DFT results

According to an estimate of Ce³⁺'s light (r²SCAN+U ΔSCF and a learned potential's force constants, scaled to measurement), Ba3Sc(CO3)F7 [Cmcm] has an estimated Ce³⁺ 5d–4f photoluminescence (PL) energy of 4.13 eV.
According to r²SCAN, Ti5TaN6 [C2/m] has a volume per atom of 9.7 A^3/atom.